Simulation summary

formula  space group  system  theory  calculated smallest direct gap [eV]  observed
geikielite (MgTiO3)  R-3  -  HSE06  5.171  band gap = 3.7 eV (geikielite)
ordered Zr0.5Ti0.5O2  C2/m, No. 12  -  HSE03  4.858  Zr0.5Ti0.5O2 (alloy, Pbcn): band gap = 3.65 eV (diffuse reflectance at room temperature)
ordered Al0.75In0.25N  Pm-3m, No. 221  -  PBE0@PBE  5.420  -
Cd2ZnTe3  Imm2, No. 44  +1.5% uniaxial strain along [001], other dimensions held  r²SCAN  1.207  -
ordered Cd0.5Zn0.5Se  P3m1, No. 156  +3% shear strain between [1-100] and [0001]  GLLB-SC  1.580  unstrained Cd0.5Zn0.5Se (alloy, F-43m): band gap = 2.1 eV (experimental value quoted from Adachi's 2009 compilation)
ordered Ge0.5Si0.5O2  I-4, No. 82  -1% uniaxial strain along [100]  PBEsol  4.664  -
ringwoodite (dimagnesium silicate)  -  -  rev-vdW-DF2  5.061  Mg2SiO4 (forsterite, Pnma): band gap = 8.8 eV
caesium lead triiodide (CsPbI3)  Amm2, No. 38  -  GLLB-SC  2.402  -
SnZnSSe  P-6m2, No. 187  at 4 GPa  HSE06@PBE  0.993  -
TiSSe  P3m1, No. 156  on the lattice of HfSSe  HSE06  1.053  -
Al4Te2SeS  P3m1, No. 156  at 2 GPa  LDA  0.994  -
Cd2SSe  P-4m2  +4.5% biaxial strain in the (001) plane  r²SCAN  1.057  -